First-principles data

We ran HSE06+D3 on rhombohedral H6O2ICl (space group R3m, no. 160) (-1% biaxial strain in the (0001) plane) and found that its lowest ω_opt(Γ) (< 0 if imaginary) is 56.70 cm-1.

When trigonal BaIrRhO6 (space group P312, no. 149) (-0.5% uniaxial strain along [0001]) is calculated with DFT-HSE06 (remark: doubtful), the theoretical direct band gap is 0.712 eV.

When CdCuSi (space group F-43m) is calculated with SCAN+rVV10, the enthalpy of formation is 0.28 eV/atom.

We ran DFT-r2SCAN on monoclinic La3PSeS (space group C2, no. 5) and found that its theoretical bandgap is 0.00 eV.

We ran DFT (LDA) on B4 MgSe and found that its cell volume per atom is 25.3 A^3/atom.

We ran DFT-r2SCAN on orthorhombic Ti3TaN2 (space group Imm2, no. 44) and found that its theoretical bandgap is 0.00 eV.

We ran DFT-PBEsol on orthorhombic V3Cu (space group Cmmm, no. 65) (on the lattice of V3Pd) and found that its EPC constant λ is 0.970 and its conduction-electron mean free path at 300 K is 2.357 nm.

When cubic ZrAl3 (on the lattice of ZrPt3) is calculated with optB88-vdW, the lowest ω_opt(Γ) (< 0 if imaginary) is 204.6 cm-1.

When delafossite AgAlO2 (space group R-3m, no. 166) (+1.5% shear strain between [0001] and [11-20]) is calculated with DFT-PBEsol, the lowest ω_opt(Γ) (< 0 if imaginary) is 99.47 cm-1, the average ε_∞ is 6.018 and the directionally averaged long-wavelength refractive index is 2.453.

We ran rSCAN on rhombohedral K2TlAsCl6 (space group R3, no. 146) and found that its m_e* is 0.61 m_0.

When HfZrMn4 (space group F-43m) (-0.5% uniaxial strain along [110]) is calculated with DFT-PBEsol (remark: without LO-TO splitting), the ω_max(Γ) is 332 cm-1.

We ran LC-ωPBE on tetragonal Cu2MnSiSe4 (space group I-42m, no. 121) and found that its incompressibility is 74 GPa.

When tetragonal Rh2NiZn4 (space group I4/mmm, no. 139) is calculated with r2SCAN+rVV10, the enthalpy of formation is -0.34 eV/atom.

We ran DFT-HSE06 on cubic TaMnCoAl (space group F-43m, no. 216) (at 4.5 GPa) and found that its theoretical direct band gap is 1.555 eV.

Experiment gives InTaO4 (P2/c) a highest zone-centre phonon of 829 cm⁻¹ (powder, Raman scattering). We ran DFT (LDA) on orthorhombic InTaO4 (space group Cmmm, no. 65) (remark: without LO-TO splitting) and found that its ω_max(Γ) is 814 cm-1.

We ran r2SCAN+D3(BJ) on monoclinic Ga4TeSe2S (space group Cm, no. 8) and found that its mean Ga–neighbor distance (4 nearest neighbors) is 2.467 Å.

We ran r2SCAN+rVV10 on monoclinic InBr2I (space group C2/m, no. 12) and found that its mean distance d_avg of the 10 nearest atoms from the In site is 3.514 Å.

We ran CAM-B3LYP on orthorhombic V2MoO8 (space group Cmm2, no. 35) (+1% uniaxial strain along [001]) and found that its theoretical bandgap is 5.24 eV.

When hexagonal NaIrS2 (space group P6_3/mmc, no. 194) is calculated with DFT (LDA), the theoretical direct band gap is 0.791 eV.

When orthorhombic Cu2SnSiO6 (space group Pmm2, no. 25) (+1.5% shear strain between [100] and [010]) is calculated with DFT-r2SCAN (remark: not the ground state; doubtful: it relaxed to a cell whose proportions differ from the given one's by over 8%), the theoretical bandgap is 0.93 eV.

When orthorhombic MoRu3 (space group Pmm2, no. 25) is calculated with MACE-MPA-0 (machine-learned potential), the enthalpy of formation is -0.02 eV/atom.

When rhombohedral ZnCd3Te3Se (space group R3m, no. 160) is calculated with DFT-PBEsol, the m_e* is 0.06 m_0.

We ran DFT-PBEsol on trigonal LiRuF6 (space group P312, no. 149) (+1.2% biaxial strain in the (0001) plane) and found that its lowest ω_opt(Γ) (< 0 if imaginary) is 114.1 cm-1.

We ran DFT-PBEsol on orthorhombic IrSi2 (space group Cmce, no. 64) and found that its cell volume per atom is 14.6 A^3/atom.